Calculated properties

With B3LYP, we obtain for ordered SrHf0.5Zr0.5O3 (Fm-3m) a calculated smallest valence-to-conduction band gap at the same k-point of 5.459 eV.
Calculations on Cu2PF (P-4m2) with SevenNet-0 (machine-learned potential) (remark: without LO-TO splitting) yield a highest-frequency Γ mode without LO–TO splitting of 367 cm⁻¹.
With vdW-DF-cx, we obtain for RuCu2Al6 (I4/mmm) (at a pressure of 3 GPa) an atomic volume of 16.1 A^3/atom.
Calculations on VCr3C4 (Pmmm) with PBE+rVV10L yield a magnetic moment per atom of 0.42 μB/atom.
With DFT-PBEsol, we obtain for YScO3 (P3m1) (at the lattice parameters of LaScO3) a mean nearest-neighbour (NN) spacing of 2.181 angstrom and a mean distance between the yttrium site and the 6 closest atoms of 2.361 angstrom.
With DFT-PBEsol, we obtain for zinc-blende ZnS (F-43m) ((111)-plane biaxial strain: +1%) a ΔE vs. the undeformed cell of 1.685 meV/atom.
Calculations on PtPdCo2Si4 (Pm) (uniaxial strain ∥ [010]: -3%) with DFT-PBE yield a longest center-to-vertex distance in the Pt coordination polyhedron of 2.919 angstrom and an average lateral strain of 1.197 %.
Experiment gives In2Si2O7 (C2/m) a volume of 11.89 Å³/atom (300 K, diffraction). Calculations on In2Si2O7 (C2/m) with DFT-PBE yield an atomic volume of 12.5 A^3/atom.
In experiments on TiO2 (C2/m), the band gap is 3.0 eV (TiO2 (B), n-type). Calculations on TiO2(B) (C2/m) with PBE0 yield a calculated E_gap of 5.14 eV.
Experimentally, Na2S (Fm-3m) has a volume of 23.39 Å³/atom (diffraction). Calculations on Na2S (Pnma) with PET-OMat-S (machine-learned potential) yield an atomic volume of 21.8 A^3/atom.
Calculations on Pb3C2Ge (Imm2) with optB88-vdW yield an atomic volume of 24.2 A^3/atom.
In the lab, ZnO (P63mc) shows a highest zone-centre phonon of 552 cm⁻¹ (the silent B1 mode, at 10 K, by inelastic neutron scattering, on a single crystal). Calculations on wurtzite ZnO (P63mc) with BLYP+D3(BJ) (remark: without LO-TO splitting) yield a highest-frequency Γ mode without LO–TO splitting of 555 cm⁻¹.
Calculations on AlB5N5P (P3m1) with r2SCAN+rVV10 yield an atomic volume of 10.0 A^3/atom.
Calculations on Hf6C5 (C2/m) with PET-OMAD-S (machine-learned potential) yield a formation energy of -0.97 eV/atom.
With PET-OMAD-S (machine-learned potential), we obtain for TaHfN2 (Imm2) an atomic volume of 11.1 A^3/atom.
With rev-vdW-DF2, we obtain for Sc2Ge2Te5 (P-3m1) ((0001)-plane biaxial strain: +1.2%) a calculated smallest valence-to-conduction band gap at the same k-point of 0.759 eV.
Experiment gives GeSe (Pnma) a formation enthalpy of -50.3 kJ/mol (298.15 K, fluorine combustion calorimetry). Calculations on alpha-GeSe (Pnma) with MACE-MPA-0 (machine-learned potential) (remark: doubtful: it includes the strain energy of another functional's geometry) yield a formation energy of -0.23 eV/atom.
Calculations on orthorhombic LaTaO4 ((001)-plane biaxial strain: +0.5%) with DFT (LDA) (remark: doubtful) yield a direction-averaged hole mass mh (harmonic mean) of 2.341 m₀.
Experiment gives InP (cubic, F-43m) a formation enthalpy of -85 kJ/mol. Calculations on WZ InP with DFT-r2SCAN (remark: doubtful: it includes the strain energy of another functional's geometry) yield a formation energy of -0.38 eV/atom.
Calculations on Ag3In3SnSb (Pm) with r2SCAN+rVV10 yield a density of states within about 0.2 eV of the Fermi energy of 0.361 states/eV per atom.
Calculations on ordered Mg0.5Hg0.5Se (P3m1) with GW (G₀W₀@PBE) yield a calculated smallest valence-to-conduction band gap at the same k-point of 0.818 eV.
With DFT-r2SCAN, we obtain for LiCuCoO2 (Pnma) a calculated E_CBM − E_VBM over the mesh k-points only (may exceed the true Eg, taken as 0 if below 0.1 eV) of 0.73 eV.
With DFT-PBEsol, we obtain for IrCo2NiAl4 (Pmm2) a magnetic moment per atom of 0.08 μB/atom.
Calculations on a sheet of BiSbI6 with DFT-r2SCAN (remark: without LO-TO splitting) yield a highest-frequency Γ mode without LO–TO splitting of 164 cm⁻¹.